Calculated properties

* TiMnFe4Si2 (space group R-3m): PBE magnetic moment 0.4 Bohr magnetons per atom
* NaAgBi2S4 (space group P2/m): r²SCAN ΔHf -0.6 eV/atom
* Tb2ThC2F2 (space group R-3m): r²SCAN volume per atom 16 Å3/atom
* In2AlHTe4 (space group Cm): HSE06 theoretical direct gap Eg^dir 1.56 eV
* potassium tantalum nitride (KTaN2) (space group P6_3/mmc): r²SCAN volume per atom 14 Å3/atom
* Sc5As3P (space group P6_3/mcm): r²SCAN theoretical density 4.67 g/cc, decomposition energy (negative if stable) 162 meV per atom, cohesive energy per atom 4.88 eV/atom, total density of states (TDOS) at EF 0.69 per eV per atom
* manganese fluoride (MnF3) (space group C2/m): r2SCAN+U theoretical E_gap 1.9 eV
* NaLuF4 (space group P3): r2SCAN0 ΔHf -4.1 eV/atom
* Rb2SeF6 (space group Fm-3m): r²SCAN ΔHf -2.4 eV/atom
* iron oxide (Fe2O3) (space group C2/m): PBE volume per atom 11 Å3/atom [measured: Fe2O3 (R-3c): volume = 10.06 Å³/atom (diffraction)]
* cerium vanadium oxide (CeVO4) (space group I4_1/amd): r2SCAN+U theoretical E_gap 0.4 eV [measured: band gap = 1.8 eV (powder, diffuse reflectance)]
* thallium scandium fluoride (Tl3ScF6) (space group Imm2): r²SCAN ΔHf -2.8 eV/atom
* calcium cobalt oxide (Ca4CoO5) (space group R-3m): r2SCAN+rVV10 volume per atom 13 Å3/atom
* Li5Te2Br (space group R3m): HSEsol theoretical direct gap Eg^dir 3.59 eV, theoretical density 3.32 g/cc, decomposition energy (negative if stable) 51 meV per atom
* barium palladium phosphide (BaPdP2) (space group Cmcm): r²SCAN volume per atom 28 Å3/atom
* lanthanum beryllium nickel oxide (La2BeNiO5) (space group Imma): r2SCAN+U theoretical density 6.54 g/cc
* cesium magnesium fluoride (CsMgF3) (space group P6_3/mmc): r²SCAN theoretical density 4.01 g/cc, decomposition energy (negative if stable) 23 meV per atom, cohesive energy per atom 4.49 eV/atom
* lithium rhodium oxide (Li4RhO4) (space group P4_2/mcm): r²SCAN (remark: the magnetic order is undecided) maximum local magnetic moment 1.42 μB, Js 0.00 T, energy of the lowest non-ferromagnetic order relative to the ferromagnetic state 0.0 meV per magnetic atom
* orthorhombic CsAgCl2: HSEsol theoretical direct gap Eg^dir 4.07 eV, theoretical density 4.48 g/cc, decomposition energy (negative if stable) -3 meV per atom
* LuNi2In intermetallic (space group Fm-3m): r²SCAN ΔHf -0.4 eV/atom
* Co3RuBe4 intermetallic (space group Fmm2): r²SCAN theoretical density 6.93 g/cc, decomposition energy (negative if stable) 76 meV per atom, cohesive energy per atom 4.63 eV/atom, total density of states (TDOS) at EF 0.60 per eV per atom
* Mg2Co2O(OH)7 (space group P1): r²SCAN ΔHf -1.5 eV/atom
* YCd2 intermetallic (space group P4/nmm): r²SCAN compression modulus 63 GPa
* manganese iron boride (MnFe3B) (space group Cmcm): r²SCAN theoretical density 7.26 g/cc, decomposition energy (negative if stable) 84 meV per atom, cohesive energy per atom 4.79 eV/atom, total density of states (TDOS) at EF 0.60 per eV per atom
* Rb3BAs2 (space group C2/c): HSEsol theoretical E_gap 2.0 eV
* lithium copper fluoride (Li5CuF6) (space group C2/m): HSE06 ΔHf -2.7 eV/atom
* Tl3Fe4F13 (space group I4/mmm): r²SCAN (remark: the magnetic order is undecided) magnetic moment 0.0 Bohr magnetons per atom
* thallium gallium fluoride (TlGaF4) (space group I4/mcm): PBE ΔHf -2.4 eV/atom
* iron platinum osmium oxide (FePtOsO6) (space group P312): r2SCAN+U theoretical E_gap 0.7 eV
* calcium cadmium arsenide (CaCd2As2) (space group P-3m1): HSE06 volume per atom 24 Å3/atom [measured: volume = 23.99 Å³/atom (diffraction)]
* CsAu2F7 (space group Cmce): r²SCAN volume per atom 18 Å3/atom
* titanium vanadium beryllium germanide (TiV2BeGe) (space group I4/mmm): r²SCAN volume per atom 13 Å3/atom